DFT results

Task: estimate the PET-OMat-S+D3(BJ) (machine-learned potential) result for bismuthinite (bismuth sulfide) (space group Pnma, no. 62).
Answer: volume 24.2 Å³/atom
In experiments on Bi2S3 (Pnma), the volume is 25.11 Å³/atom (diffraction).

Q: What does r²SCAN give for Ga₅AlAs₆ (space group P31m, no. 157) (remark: without LO-TO splitting)?
A: The highest-frequency Γ mode without LO–TO splitting is 352 cm⁻¹.

Task: estimate the GGA-PBEsol result for SrNb2O6 (space group Pbam).
Answer: elastic Debye temperature θD 462.1 K

Task: estimate the GGA-PBEsol result for Sr₂CdO₃ (space group Immm, no. 71) (remark: doubtful).
Answer: hole eff. mass (directional harmonic avg.) 1.085 m_e

Q: What does vdW-DF-C09 give for RbCaAuS2 (space group Cmme) (remark: doubtful: it relaxed to a cell whose proportions differ from the given one's by over 8%)?
A: The formation energy per atom is -1.38 eV per atom.

Task: estimate the LDA result for ordered In₀.₅Al₀.₅Sb (space group R3m, no. 160) (uniaxially strained by +1.6% along [112̄0]) (remark: without LO-TO splitting).
Answer: highest-frequency Γ mode without LO–TO splitting 321 cm⁻¹

Q: What does LDA give for Ni₄AuCuSn₂ (space group Amm2, no. 38)?
A: The calculated E_gap is 0.00 eV.

Task: estimate the r²SCAN result for ordered Ta₀.₇₅Nb₀.₂₅As (space group C2, no. 5).
Answer: formation energy per atom -0.68 eV per atom

Q: What does HSE06 give for VIrGe (space group F4̄3m, no. 216)?
A: The lowest optical-branch frequency at the BZ center (negative for an imaginary mode) is 231.8 cm⁻¹.

Q: What does M05 give for pyrite-type SiN₂ (ε = +2% along [111], all other strain components zero)?
A: The calculated E_gap is 6.98 eV.

Q: What does r2SCANh give for YSc₅AlN₇ (space group R3m, no. 160) (uniaxially strained by -1% along [11̄00])?
A: The calculated lowest direct band-gap energy E_dir is 1.949 eV, the strain energy is 1.311 meV/atom and the uniaxial normal stress (compression negative) is -3.733 GPa.

Q: What does GGA-PBEsol give for MgCdSTe (space group P3m1) (+1% uniaxial strain along [0001], other dimensions held)?
A: The calculated E_gap is 0.52 eV.

Task: estimate the GGA-PBEsol result for MgCdZn₄Se₂Te₄ (space group C222, no. 21).
Answer: hole eff. mass (directional harmonic avg.) 0.219 m_e, polycrystalline shear modulus in the Voigt-Reuss-Hill approximation 19.31 GPa, Young's modulus (Voigt–Reuss–Hill average) 51.27 GPa, maximum zone-centre vibrational frequency of the computational cell 287.2 cm⁻¹, mixing energy relative to CdZn₂SeTe₂ and MgZn₂SeTe₂ in the I4̄m2 structure -0.511 meV/atom and polycrystalline Poisson's ratio ν (Hill average) 0.327

Task: estimate the GGA-PBEsol result for ordered Ta₀.₅Nb₀.₅V₂ (space group F4̄3m, no. 216).
Answer: volume 14.7 Å³/atom

Q: What does rSCAN give for In₃Ga₂AlP₂As₄ (space group P1, no. 1) (remark: doubtful: it includes the strain energy of another functional's geometry)?
A: The formation energy per atom is -0.44 eV per atom.

Q: What does HSE06 give for TaPd₂Pt (space group P4/mmm, no. 123) (at the lattice parameters of VPd₂Pt)?
A: The density of states within about 0.2 eV of the Fermi energy is 1.050 states/eV per atom and the average electron speed at the Fermi level is 2.927 10⁵ m/s.

Task: estimate the LDA result for La₃ScS₄ (space group Cmmm, no. 65).
Answer: density of states within about 0.2 eV of the Fermi energy 0.569 states/eV per atom

Q: What does r²SCAN give for LaYPd₂ (space group P4/mmm, no. 123)?
A: The calculated E_gap is 0.00 eV.

Q: What does GGA-PBEsol give for GaAl₅N₅As (space group R3, no. 146) (remark: without LO-TO splitting)?
A: The highest-frequency Γ mode without LO–TO splitting is 696 cm⁻¹.

Q: What does r²SCAN give for SnSi₄Ge₂C₃ (space group Cm, no. 8)?
A: The mean separation ⟨d⟩ between germanium and its 4 closest neighbors is 2.343 Å and the mean separation ⟨d⟩ between carbon and its 4 closest neighbors is 2.033 Å.

Q: What does r2SCAN+rVV10 give for CdTa2O6 (space group Imm2) (remark: doubtful)?
A: The effective mass of electrons is 0.78 m_e.

Q: What does PBE0 give for AgMn2GaSe4 (space group I-42m) (on the lattice of AgCd2GaSe4)?
A: The magnetic moment per atom is 1.25 μB/atom.

Q: What does HSE06 give for K2Tl3InBr6 (space group C2) (+1% biaxial strain in the (001) plane)?
A: The calculated E_gap is 3.23 eV.

Q: What does HSE06 give for NbW₃ (space group Immm, no. 71)?
A: The formation energy per atom is -0.06 eV per atom.